DFT results

- Zr5Cu2Al (space group I4/mmm): DFT (PBEsol) enthalpy of formation -0.22 eV atom⁻¹
- YNbO4 (yttrium niobate) (space group No. 141): DFT (r2SCAN) enthalpy of formation -3.40 eV atom⁻¹
- Bi2S2Te (space group No. 166), isolated sheet, number of layers: 1: PBEsol+D3(BJ) (remark: doubtful: it includes the strain energy of another functional's geometry) enthalpy of formation -0.25 eV atom⁻¹
- Ca-Au-Bi compound Ca4Au3Bi (space group No. 166): SOGGA enthalpy of formation -0.71 eV atom⁻¹
- iridium gold silicide Ir2AuSi2 (space group No. 139): r2SCAN+SOC (remark: doubtful: it includes the strain energy of another functional's geometry) enthalpy of formation -0.49 eV atom⁻¹
- HfS4Se4Sn3 (space group No. 8): TM (remark: doubtful: it includes the strain energy of another functional's geometry) enthalpy of formation -0.72 eV atom⁻¹
- La2YIn3Se6 (space group C2/m): DFT (r2SCAN) enthalpy of formation -1.54 eV atom⁻¹
- ordered Sr1.5Ca0.5Pd2CuGe3 (space group No. 8): DFT (PBEsol) enthalpy of formation -0.62 eV atom⁻¹
- VAs4 (space group C2/c): SevenNet-0 (machine-learned potential) enthalpy of formation -0.18 eV atom⁻¹
- lanthanum platinum zinc silicide LaPt2ZnSi (space group No. 129): vdW-DF2 (remark: doubtful: it includes the strain energy of another functional's geometry) enthalpy of formation -0.86 eV atom⁻¹
- W-Ru compound WRu3 (space group No. 139): MACE-MPA-0 (machine-learned potential) enthalpy of formation 0.00 eV atom⁻¹
- Y-Rh-Ga-Sn compound Y3RhGa3Sn2 (space group No. 189): DFT (PBEsol) enthalpy of formation -0.78 eV atom⁻¹
- As6BGa3In6P4 (space group No. 5): DFT (r2SCAN) enthalpy of formation -0.30 eV atom⁻¹
- cobalt aluminum silicide Co2Al3Si (space group No. 227): BEEF-vdW enthalpy of formation -0.49 eV atom⁻¹
- Mg-Sc-Sn compound MgSc6Sn (space group No. 187): rSCAN (remark: doubtful: it includes the strain energy of another functional's geometry) enthalpy of formation -0.24 eV atom⁻¹
- Pb3SeTe2 (space group C2/c): PET-OMat-S (machine-learned potential) enthalpy of formation -0.46 eV atom⁻¹
- zinc mercury telluride ZnHg2Te3 (space group No. 36): DFT (PBEsol) enthalpy of formation -0.22 eV atom⁻¹
- ordered Hf0.5Ti0.5Ni4 (space group No. 83): optB88-vdW enthalpy of formation -0.33 eV atom⁻¹
- V-Al compound V2Al3 (space group No. 83): DFT (LDA) (remark: doubtful: it includes the strain energy of another functional's geometry) enthalpy of formation -0.20 eV atom⁻¹
- Nb-W-Pt-Al compound Nb3W3PtAl (space group No. 146): hybrid DFT (HSE06) (remark: doubtful: it includes the strain energy of another functional's geometry) enthalpy of formation -0.18 eV atom⁻¹
- Cu2O (copper(I) oxide) (space group No. 96): vdW-DF2 (remark: doubtful: it includes the strain energy of another functional's geometry) enthalpy of formation -0.40 eV atom⁻¹; vs experiment: Cu2O (cubic, Pn-3m): formation enthalpy = -168.6 kJ/mol
- Hf-Ru-Rh compound Hf4RuRh3 (space group No. 139): PET-MAD-S 1.6 (machine-learned potential) enthalpy of formation -0.88 eV atom⁻¹
- niobium iron boride Nb2FeB2 (space group No. 127): hybrid DFT (HSE06) (remark: doubtful: it includes the strain energy of another functional's geometry) enthalpy of formation -0.67 eV atom⁻¹
- Cu3Ag3Sn2Sb2 (space group Pm): optB88-vdW (remark: doubtful: it includes the strain energy of another functional's geometry) enthalpy of formation 0.20 eV atom⁻¹
- beryllium copper sulfide Be3CuS4 (space group No. 215): hybrid DFT (HSE06) (remark: doubtful: it includes the strain energy of another functional's geometry) enthalpy of formation -0.83 eV atom⁻¹
- AsNa3Sb2Sr3 (space group No. 189): hybrid DFT (HSE06) enthalpy of formation -0.96 eV atom⁻¹
- BaBr2H2O7 (space group No. 15): DFT (PBEsol) enthalpy of formation -0.92 eV atom⁻¹; vs experiment: formation enthalpy = -243.84 kcal/mol (298 K)
- Li-In compound Li3In2 (space group No. 166): PET-OMat-S (machine-learned potential) enthalpy of formation -0.32 eV atom⁻¹; vs experiment: formation enthalpy = -130.5 kJ/mol (298 K, solution calorimetry in liquid tin)
- Bi5S3SbTe6 (space group No. 8): PET-OMAD-S+D3(BJ) (machine-learned potential) enthalpy of formation -0.26 eV atom⁻¹
- Pt8Sn (space group I4/mmm): DFT (PBEsol) enthalpy of formation -0.17 eV atom⁻¹
- Hf3Au5 (space group P4/mmm): DFT (r2SCAN) enthalpy of formation -0.57 eV atom⁻¹
- Au2BaSSe3Sn (space group No. 1): PET-OMat-S (machine-learned potential) enthalpy of formation -0.73 eV atom⁻¹